Simulation summary

At the GGA-PBE level, a neutral Sn vacancy (site 2 of 2) in SnGe₂ in P3m1, #156 (24-site supercell) shows a near-Fermi-level density of states (DOS, window half-width ≈ 0.4 eV) of 0.241 states/eV per atom.
At the r²SCAN level, a neutral Pt-on-Sn antisite (site 2 of 2) in PtAuSn₈ in C2, #5 (30-site supercell) shows a near-Fermi-level density of states (DOS, window half-width ≈ 0.4 eV) of 0.396 states/eV per atom.
According to GGA-PBE, Hf₃VSi₄Ge₄ in C222, #21 has a near-Fermi-level density of states (DOS, window half-width ≈ 0.4 eV) of 0.305 states/eV per atom.
According to RPBE, ordered W₀.₂₅Mo₀.₇₅N in P3̄m1, #164 has a near-Fermi-level density of states (DOS, window half-width ≈ 0.4 eV) of 0.394 states/eV per atom.
According to AM05, substitutional Cd on the Au site (5-fold site) in ThAu₂Al₂ in Cmme, #67 (substitution level 1/12) has a near-Fermi-level density of states (DOS, window half-width ≈ 0.4 eV) of 0.407 states/eV per atom.
At the GGA-PBE level, a sheet of Y8Cl7F (remark: doubtful) shows a near-Fermi-level density of states (DOS, window half-width ≈ 0.4 eV) of 1.077 states/eV per atom.
At the LAK level, substitutional As on the Ge site in platinum digermanide in Pnnm, #58 (substitution level 1/16) shows a near-Fermi-level density of states (DOS, window half-width ≈ 0.4 eV) of 0.318 states/eV per atom.
According to GGA-PBEsol, Ta₆C₂N in P312, #149 has a near-Fermi-level density of states (DOS, window half-width ≈ 0.4 eV) of 0.331 states/eV per atom.
At the GGA-PBEsol level, neutral H in an interstitial position in ZrTaNb₂N₄ in P6̄m2, #187 (32-site supercell) shows a near-Fermi-level density of states (DOS, window half-width ≈ 0.4 eV) of 0.253 states/eV per atom.
According to r²SCAN, HfZrN2 in P4/mmm has a near-Fermi-level density of states (DOS, window half-width ≈ 0.4 eV) of 0.307 states/eV per atom, a shear modulus (VRH average) of 164.3 GPa, a modulus of elasticity (Hill average) of 410.5 GPa, a ΔH_mix relative to HfN (Fm3̄m) and ZrN (Fm3̄m) of 1.647 meV per atom, a ν_VRH of 0.249 and a longitudinal wave speed c_L in a polycrystal of 6.859 km s⁻¹.
At the r2SCAN+SOC level, RbAu₄In₂ in I4/mcm, #140 shows a near-Fermi-level density of states (DOS, window half-width ≈ 0.4 eV) of 0.345 states/eV per atom.
At the GGA-PBE level, AgLi₃ in Fm3̄m, #225 shows a near-Fermi-level density of states (DOS, window half-width ≈ 0.4 eV) of 0.358 states/eV per atom.
At the GGA-PBE level, manganese bismuthide in P6₃/mmc, #194 shows a near-Fermi-level density of states (DOS, window half-width ≈ 0.4 eV) of 0.530 states/eV per atom, a spin polarization near the Fermi level of -6.98 % and a highest spin magnetic moment among all atomic sites of 3.414 Bohr magnetons. Measurements on it find an ordered moment of 3.5 μB (single crystal, for Mn, 300 K, single-crystal neutron diffraction).
According to SCAN, As substituting for Ge (site 1 of 3) in BaGe5 in Imma (10% As) has a near-Fermi-level density of states (DOS, window half-width ≈ 0.4 eV) of 0.298 states/eV per atom.
According to GGA-PBE, substitutional Bi on the Ta site (3-fold site) in Ta₃CN₂ in Amm2, #38 (5.56% Bi doping) has a near-Fermi-level density of states (DOS, window half-width ≈ 0.4 eV) of 0.290 states/eV per atom.
According to GGA-PBE, As substituting for Ge in CaPd2Ge2 in I4/mmm (1 in 10) has a near-Fermi-level density of states (DOS, window half-width ≈ 0.4 eV) of 0.523 states/eV per atom.
At the GGA-PBEsol level, B substituting for C (site 3 of 3) in Nb2Si3C5 in Imm2 (4% B) shows a near-Fermi-level density of states (DOS, window half-width ≈ 0.4 eV) of 0.430 states/eV per atom.
According to DFT-LDA, substitutional Co on the vanadium site (site 1 of 2) in VWN₂ in P6̄m2, #187 (11.1% Co doping) has a near-Fermi-level density of states (DOS, window half-width ≈ 0.4 eV) of 0.451 states/eV per atom, a spin polarization near the Fermi level of -6.09 %, a total spin moment m_s of the cell of 1.725 Bohr magnetons and a highest spin magnetic moment among all atomic sites of 1.211 Bohr magnetons.
At the GGA-PBEsol level, Ti substituting for V in calcite-type VBO3 in R-3c (1 in 8) shows a near-Fermi-level density of states (DOS, window half-width ≈ 0.4 eV) of 0.429 states/eV per atom, a spin polarization near the Fermi level of 98.50 %, a total spin moment m_s of the cell of 15 Bohr magnetons and a highest spin magnetic moment among all atomic sites of 1.983 Bohr magnetons.
According to GGA-PBE, substitutional In on the vanadium site in VSiC₂ in R3m, #160 (substitution level 1/7) has a near-Fermi-level density of states (DOS, window half-width ≈ 0.4 eV) of 0.419 states/eV per atom.
At the WC level, LaIr₂ in Fd3̄m, #227 (remark: doubtful: the average over energy may be far from the value at the Fermi level itself, and can even change the other way) shows a near-Fermi-level density of states (DOS, window half-width ≈ 0.4 eV) of 0.716 states/eV per atom.
According to PBE+D3(BJ), SnPt₃S₂Se₆ in P3m1, #156 (remark: doubtful: it relaxed to a cell whose proportions differ from the given one's by over 8%) has a near-Fermi-level density of states (DOS, window half-width ≈ 0.4 eV) of 0.195 states/eV per atom.
According to r²SCAN, substitutional Ni on the Co site in Co₂Cu in P3̄m1, #164 (substitution level 1/18) has a near-Fermi-level density of states (DOS, window half-width ≈ 0.4 eV) of 0.660 states/eV per atom, a spin polarization near the Fermi level of -59.16 %, a total spin moment m_s of the cell of 30.78 Bohr magnetons and a highest spin magnetic moment among all atomic sites of 1.844 Bohr magnetons.
At the GGA-PBE level, AgHf2Sb3 in P-4m2 (remark: doubtful: the average over energy may be far from the value at the Fermi level itself, and can even change the other way) shows a near-Fermi-level density of states (DOS, window half-width ≈ 0.4 eV) of 0.461 states/eV per atom.